crystal & space group & case & theory & remark & result & experiment \\
\hline
As$_{2}$BaCr$_{2}$ & I4/mmm & - & DFT (PBE) & not the ground state & unit-cell edge length a 4.114 Å; c lattice constant 13.00 Å; density 5.904 g/cm³; average nearest-neighbour interatomic distance 2.659 Å; min. internuclear distance 2.453 Å & a = 3.963, c = 13.6 Å (tetragonal ThCr2Si2 type, literature experimental lattice parameter) \\
Bi3SbSeS2Te3 & Cm & - & DFT (LDA) & doubtful: it includes the strain energy of another functional's geometry & alloy formation enthalpy from the Cm parent compounds Bi$_{3}$SbS$_{3}$Te$_{3}$ and Bi$_{3}$SbSe$_{3}$Te$_{3}$ -1.858 meV per atom & - \\
Sc$_{2}$Se$_{2}$Te & R3m & neutral vacant Se site (3-fold site), under -1% of biaxial strain in the (0001) plane, 35-atom cell, from the pure elements & MACE-MPA-0+D3(BJ) (machine-learned potential) & - & defect formation enthalpy ΔH$_{f}$ 3.3 eV & - \\
MgN$_{2}$Si & P3m1 & (11-20) surface plane, 6.2 Å film & DFT (PBEsol) & - & average nearest-neighbour interatomic distance 1.763 Å; film thickness t from the outermost nuclear positions 5.177 Å; min. internuclear distance 1.630 Å & - \\